First-principles data

Compound; Space group; System; Functional; Remark; Result; measured
Zr2CrFe3; R-3m; -; DFT-HSE06; not the ground state; "electronic density of states near the Fermi level (within about 0.4 eV) 0.480 states/eV per atom; spin polarisation of the electronic states near the Fermi level -15.81 %; maximum site-projected spin moment 3.347 μ_B"; -
yttrium titanium boride (YTiB₄); Pmmm, no. 47; 1 + 1 superlattice; DFT-HSE06; -; electronic density of states near the Fermi level (within about 0.4 eV) 0.183 states/eV per atom; -
BaMn₂As₂O; P4/mmm, no. 123; -; DFT-PBEsol; -; "electronic density of states near the Fermi level (within about 0.4 eV) 0.619 states/eV per atom; polycrystalline shear modulus in the Voigt-Reuss-Hill approximation 30.25 GPa; Young's modulus (Voigt–Reuss–Hill average) 78.64 GPa; maximum site-projected spin moment 3.022 μ_B; Poisson's ratio (Hill) 0.300; polycrystalline longitudinal elastic wave velocity vl 4.046 km s⁻¹"; -
TiZn2Ge; C2/m; -; DFT-PBEsol; -; "electronic density of states near the Fermi level (within about 0.4 eV) 0.370 states/eV per atom; highest Gamma-point phonon wavenumber of the calculated cell 291.0 cm-1"; -
Zr4W; P-1; -; DFT (LDA); -; electronic density of states near the Fermi level (within about 0.4 eV) 1.265 states/eV per atom; -
tungsten zinc selenide (W₂ZnSe₄); Fd3̄m, no. 227; -; AM05; -; electronic density of states near the Fermi level (within about 0.4 eV) 0.941 states/eV per atom; -
La-Y-Au-Hg compound La₅YAu₄Hg₂; I4mm, no. 107; -; DFT-HSE06; -; electronic density of states near the Fermi level (within about 0.4 eV) 0.694 states/eV per atom; -
LaHf2Cd3In6; C2/m; on the lattice of LaHf2Zn3In6; SOGGA; -; electronic density of states near the Fermi level (within about 0.4 eV) 0.331 states/eV per atom; -
Ta-Ni-Al compound Ta₂NiAl₃; P6₃/mmc, no. 194; at 20 GPa; DFT-HSE06; -; electronic density of states near the Fermi level (within about 0.4 eV) 0.258 states/eV per atom; -
niobium tin selenide (NbSnSe₂); P6̄m2, no. 187; -; N12; -; electronic density of states near the Fermi level (within about 0.4 eV) 0.432 states/eV per atom; -
titanium silicide (Ti₅Si); Cmmm, no. 65; -; r²SCAN+SOC; -; electronic density of states near the Fermi level (within about 0.4 eV) 1.141 states/eV per atom; -
Zr-Sc-Ru-Pd compound Zr₃Sc₃Ru₂Pd₄; I4/mmm, no. 139; -; HISS; -; electronic density of states near the Fermi level (within about 0.4 eV) 0.449 states/eV per atom; -
Mg-Cd-Zr-Zn compound MgCdZr₂Zn₂; Imma, no. 74; -; DFT (LDA); -; electronic density of states near the Fermi level (within about 0.4 eV) 0.561 states/eV per atom; -
hafnium chromium nitride (Hf₂CrN); P3̄m1, no. 164; -; DFT-PBEsol; -; "electronic density of states near the Fermi level (within about 0.4 eV) 0.640 states/eV per atom; maximum site-projected spin moment 2.117 μ_B"; -
TaSn₃S₄Se₄; P3m1, no. 156; -; r²SCAN+D3(BJ); -; electronic density of states near the Fermi level (within about 0.4 eV) 0.268 states/eV per atom; -
Sr₃Ca₃CoCu₂Al₃; Cm, no. 8; at 2 GPa; SG4; -; electronic density of states near the Fermi level (within about 0.4 eV) 0.865 states/eV per atom; -
Mo-Ir-Pt compound Mo₆IrPt; Pm3̄, no. 200; -; r²SCAN-L; -; "electronic density of states near the Fermi level (within about 0.4 eV) 1.132 states/eV per atom; excess enthalpy over a mechanical mixture of Pm3̄n Mo₃Ir and Pm3̄n Mo₃Pt 8.611 meV/atom"; -
Ni2AlGe; P4/mmm; -; r²SCAN+rVV10; -; electronic density of states near the Fermi level (within about 0.4 eV) 0.317 states/eV per atom; -
Fe-In compound FeIn₂; Fmmm, no. 69; -; DFT (LDA); not the ground state; "electronic density of states near the Fermi level (within about 0.4 eV) 0.720 states/eV per atom; maximum site-projected spin moment 2.100 μ_B"; -
Co₂NiSi₃P₆; C2, no. 5; +1.2% biaxial strain in the (010) plane; DFT-PBEsol; -; "electronic density of states near the Fermi level (within about 0.4 eV) 0.477 states/eV per atom; E_strain 1.937 meV/atom; mean in-plane stress σ∥ (positive = tensile) 1.668 GPa"; -
3R-TaSe2; R3m; -; r²SCAN+rVV10; -; electronic density of states near the Fermi level (within about 0.4 eV) 0.628 states/eV per atom; -
vanadium hydride (V₂H); I4₁/amd, no. 141; -; DFT-PBEsol; -; electronic density of states near the Fermi level (within about 0.4 eV) 0.714 states/eV per atom; -
CuAl2-type FeSn₂; -; -; DFT-r2SCAN; not the ground state; "electronic density of states near the Fermi level (within about 0.4 eV) 0.493 states/eV per atom; spin polarisation of the electronic states near the Fermi level -17.59 %; maximum site-projected spin moment 2.468 μ_B"; ordered moment = 1.7 μB (for Fe, 5 K, magnetic structure in MAGNDATA)
Mn2Fe4Al3Sn3; Imm2; -; AM05; -; "electronic density of states near the Fermi level (within about 0.4 eV) 0.683 states/eV per atom; spin polarisation of the electronic states near the Fermi level -31.89 %; maximum site-projected spin moment 2.480 μ_B"; -
silver oxide (Ag₄O₃); I4₁/amd, no. 141; -; WC; -; electronic density of states near the Fermi level (within about 0.4 eV) 0.427 states/eV per atom; -
Sc2MnRu2Sn; C2/m; -; HISS; -; "electronic density of states near the Fermi level (within about 0.4 eV) 0.162 states/eV per atom; spin polarisation of the electronic states near the Fermi level 7.60 %; maximum site-projected spin moment 4.308 μ_B"; -
La₄Pt₄SbP₃; Imm2, no. 44; on the lattice of La4Pt4SbAs3; r²SCAN+SOC; -; electronic density of states near the Fermi level (within about 0.4 eV) 0.329 states/eV per atom; -
AlInGaBSb₃As; Pm, no. 6; -; TASK; -; electronic density of states near the Fermi level (within about 0.4 eV) 0.056 states/eV per atom; -
Pt-Au-Zn compound PtAu₂Zn; Cmm2, no. 35; -; r²SCAN+D3(BJ); -; electronic density of states near the Fermi level (within about 0.4 eV) 0.281 states/eV per atom; -
Y-Cu-Ag-Zn compound YCu₃AgZn₂; Fmm2, no. 42; -; r²SCAN+rVV10; -; "electronic density of states near the Fermi level (within about 0.4 eV) 0.406 states/eV per atom; excess enthalpy over a mechanical mixture of I4/mmm YCu₄Zn₂ and I4/mmm YAg₄Zn₂ 23.04 meV/atom"; -
Co-Pt-Zn-Cd compound Co₂Pt₈ZnCd; I4/mmm, no. 139; at 5 GPa; DFT-HSE06; -; "electronic density of states near the Fermi level (within about 0.4 eV) 0.355 states/eV per atom; spin polarisation of the electronic states near the Fermi level -4.29 %; maximum site-projected spin moment 2.436 μ_B"; -
V-Rh-Zn-In compound V₄Rh₄ZnIn₃; I4mm, no. 107; -; DFT-r2SCAN; doubtful; electronic density of states near the Fermi level (within about 0.4 eV) 0.724 states/eV per atom; -